Computed values

## RhCoHgAl in F-43m
DFT-PBEsol results
volume: 14.3 Å³ per atom

## Hf3CoGe2 in Pnma
DFT-r2SCAN results
volume: 17.7 Å³ per atom

## CaPt3Si in I4mm
HSE03 results
volume: 17.8 Å³ per atom

## ScZrGe4 in Amm2
DFT-PBEsol results
volume: 17.7 Å³ per atom

## Sc2SiO5 in I4_1/amd
MACE-MPA-0 (machine-learned potential) results
volume: 12.7 Å³ per atom

## CoPd2Cu3Sn2 in Pmmm
DFT-r2SCAN results
volume: 14.4 Å³ per atom

## Cd3ZnTe4 in Pmc21
PET-OMAD-S (machine-learned potential) results
volume: 32.6 Å³ per atom

## ordered Rb0.5K0.5Na0.5Li0.5Te in Pmm2
DFT-r2SCAN results
volume: 34.0 Å³ per atom

## KPrS2 in R-3m
DFT-PBEsol results
volume: 26.8 Å³ per atom
experiment: volume = 27.77 Å³/atom (302 K, diffraction)

## Pb4SeS2 in C2/m
DFT-HSE06 results
volume: 28.1 Å³ per atom

## W3GaAl3Ge2 in C2
DFT-PBEsol results
volume: 14.9 Å³ per atom

## Mg6Zn2S3O2SeTe2 in Pmm2
DFT-r2SCAN results
volume: 21.5 Å³ per atom

## D023 ZrAl3 in I4/mmm
DFT-r2SCAN results
volume: 17.2 Å³ per atom
experiment: volume = 17.28 Å³/atom (diffraction)

## Cs2Na2LiBr5 in C2/m
DFT-PBEsol results
volume: 32.6 Å³ per atom

## Be4Hg2Zn2Te5Se3 in Cm
DFT-PBEsol results
volume: 24.4 Å³ per atom

## AgPd5Al9 in R3
DFT-r2SCAN results
volume: 16.2 Å³ per atom